formula  space group  method  result  measured
fluorite-type BaF$_2$  -  HSE06+D3  volume 19 Å³ per atom  volume = 19.86 Å³/atom (diffraction)
Fe$_2$LuO$_4$  R$\bar{3}$m  r2SCAN+rVV10  volume 12 Å³ per atom  volume = 12.34 Å³/atom (diffraction)
CuBaSF  P4/nmm  HSE06  calculated least direct gap 2.83 eV  band gap = 3.2 eV (298 K, bulk sample, undoped)
rock salt KCl  -  PBE0  isotropic shear modulus 9.74 GPa; isotropic Young's modulus 24.6 GPa; isotropic Poisson's ratio 0.261; elastic constant C11 38.9 GPa; elastic constant C12 6.3 GPa; elastic constant C13 6.3 GPa  shear modulus = 9.51 GPa (isotropic average of measured elastic constants), Young's modulus = 24.1 GPa, Poisson's ratio = 0.28, C11 = 40.5 GPa (298 K, isothermal), C12 = 6.9 GPa (sylvite, single crystal, 298 K)
Cs$_2$CO$_3$  P2$_1$/c  LDA  calculated least direct gap 3.58 eV  -
RbH$_2$PO$_4$  I$\bar{4}$2d  BEEF-vdW  energy of formation -1.8 eV per atom  formation enthalpy = -1569.7 kJ/mol (298 K)
MoVO$_5$  P4/n  revPBE  volume 18 Å³ per atom  volume = 13.30 Å³/atom (diffraction)
ThSi2-type BaGe$_2$  -  r2SCAN  cohesive energy 3.84 eV per atom  -